Computed values

lithium silver oxide LiAgO₂ (C2/c)
functional: HSEsol+SOC
electron effective mass m*: 1.00 m_e

VCoSi (F-43m)
functional: DFT-PBEsol
volume: 12.8 Å³ per atom
measured: VCoSi (Pnma): volume = 12.23 Å³/atom (293 K, diffraction)

Rb2MgCdF6 (Fm-3m)
functional: DFT-PBEsol
electron effective mass m*: 0.51 m_e

intermetallic In₃TiRh₄ (P4/mmm)
functional: DFT-r2SCAN
lowest q = 0 optical phonon frequency ν_opt (minus sign if imaginary): 103.2 cm-1

intermetallic La₂Ru₃Pt (R-3m)
functional: DFT-PBEsol
volumetric mass density: 11.59 g/cm^3
⟨dNN⟩: 2.823 Å
lattice constant a: 5.296 Å
c-axis length: 13.73 Å
average nearest-neighbor distance at the 6-coordinate Pt site: 2.752 Å

Sr₂LuPO₆ (Fm-3m), R-3 starting geometry
functional: DFT-PBEsol
lowest q = 0 optical phonon frequency ν_opt (minus sign if imaginary): 51.62 cm-1
ε∞ (isotropic average): 4.157
directionally averaged long-wavelength refractive index: 2.039
optical birefringence (extraordinary minus ordinary): 0.000

KSr2Nb3O10 (P4/mmm)
functional: DFT (LDA)
remark: doubtful: it includes the strain energy of another functional's geometry
E_f: -3.21 eV/atom

Cs2Y2MgCdSe6 (Amm2)
functional: DFT-PBEsol
electron effective mass m*: 0.57 m_e

magnesium niobium oxide Mg₂Nb₂O₇ (C2/m)
functional: DFT-r2SCAN
electron effective mass m*: 2.01 m_e

scandium indium nitride Sc₂InN₃ (Immm)
functional: DFT-PBEsol
volume: 11.7 Å³ per atom

NiO (R-3m)
functional: mBEEF
highest spin moment of any atom: 1.571 Bohr magnetons
measured: ordered moment = 2 μB (rhombohedral, for Ni, neutron diffraction)

hexagonal VB₂
functional: MACE-MPA-0 (machine-learned potential)
remark: without LO-TO splitting
top zone-centre optical mode: 891 cm-1

intermetallic Sc₂Mn₃Fe (R-3m)
functional: SevenNet-0 (machine-learned potential)
K0: 156 GPa

K3AlP2 (Ibam), +0.8% biaxial strain in the (001) plane
functional: vdW-DF-cx
energy difference ΔE with respect to the unstrained lattice: 0.540 meV atom⁻¹
average of the two in-plane principal stresses (tension taken as positive): 0.373 GPa

wurtzite InSb (P6₃mc), shear strain of +5.4% between the [1-100] and [0001] directions
functional: M06-2X
remark: doubtful
calculated Eg: 2.60 eV
measured: unstrained InSb (zincblende, F-43m): band gap = 0.18 eV (298 K)

intermetallic NiAgPb₄ (P4/mmm)
functional: OFR2
volume: 25.1 Å³ per atom

AcRhH6 (R-3m), -1% biaxial strain in the (0001) plane
functional: DFT-PBEsol
energy difference ΔE with respect to the unstrained lattice: 0.891 meV atom⁻¹
average of the two in-plane principal stresses (tension taken as positive): -1.498 GPa

ferroselite (FeSe₂), P = 4 GPa
functional: DFT-HSE06
calculated minimum direct energy gap: 2.221 eV

RbMgP₃O₆ (R3)
functional: DFT-r2SCAN
low-frequency dielectric constant: 6.0

intermetallic Ti₂NiAl₈ (P4/mmm)
functional: DFT-PBEsol
DOS within ~0.4 eV of EF: 0.492 states/eV per atom
Hill shear modulus: 68.35 GPa
modulus of elasticity (Hill average): 171.2 GPa
elastic stiffness coefficient c11: 212.6 GPa
elastic stiffness coefficient c12: 50.18 GPa
elastic stiffness coefficient c13: 80.70 GPa

intermetallic Zr₂AuCd (P4mm)
functional: DFT-r2SCAN
volumetric mass density: 9.848 g/cm^3
⟨dNN⟩: 2.950 Å
lattice constant a: 3.517 Å
c-axis length: 6.706 Å
average nearest-neighbor distance at the 9-coordinate Cd site: 2.992 Å

MoP (P-6m2), +1.2% shear strain between [11-20] and [0001]
functional: DFT-r2SCAN
lowest q = 0 optical phonon frequency ν_opt (minus sign if imaginary): 392.1 cm-1

sodium gold chloride NaAu₂Cl₃ (I4/mmm)
functional: DFT-PBEsol
calculated Eg: 0.31 eV

strontium lanthanum niobium oxide SrLaNb₂O₆ (I-42m)
functional: r2SCAN+rVV10
E_f: -3.12 eV/atom

ZnGa2GeO6 (P-3m1)
functional: rVV10
E_f: -1.69 eV/atom

Sr₄O₂I₃Br (Cm)
functional: r2SCAN+D3(BJ)
calculated Eg: 3.97 eV

ordered TaIn₀.₅Al₀.₅ (I-4m2), in the Zr₂InAl lattice
functional: DFT-HSE06
DOS within ~0.2 eV of EF: 0.639 states/eV per atom
avg. Fermi velocity vF: 4.268 10⁵ m/s

cesium titanium selenide Cs₂TiSe₃ (Cmcm), (010) biaxial strain, ε = +2%
functional: DFT-HSE06
calculated minimum direct energy gap: 2.029 eV
energy difference ΔE with respect to the unstrained lattice: 3.427 meV atom⁻¹
average of the two in-plane principal stresses (tension taken as positive): 0.748 GPa

lanthanum scandium tantalum oxide LaScTa₂O₈ (C2)
functional: DFT-PBEsol
E_f: -3.21 eV/atom

titanium tin carbide Ti₃SnC (Pm-3m)
functional: DFT-PBEsol
E_f: -0.67 eV/atom

titanium telluride TiTe₂ (P6₃/mmc)
functional: vdW-DF3-opt2
remark: without LO-TO splitting
top zone-centre optical mode: 269 cm-1

Al₆P₂AsSb₃ (P3m1)
functional: DFT-PBEsol
remark: without LO-TO splitting
top zone-centre optical mode: 429 cm-1